{"compound": "IrZr", "space_group": "No. 221", "method": "HSEsol", "Ir spin magnetic moment m_s [μ_B]": 0.33}
{"compound": "Na2IrO3", "space_group": "C2/m", "method": "revTPSS", "Ir spin magnetic moment m_s [μ_B]": 0.46, "experimental value": "ordered moment = 0.22 μB (single crystal, for Ir, single-crystal neutron diffraction)"}
{"compound": "post-perovskite CaIrO₃", "method": "optB86b-vdW", "Ir spin magnetic moment m_s [μ_B]": 0.28}
{"compound": "B2 IrY", "method": "revTPSS", "Ir spin magnetic moment m_s [μ_B]": 0.00}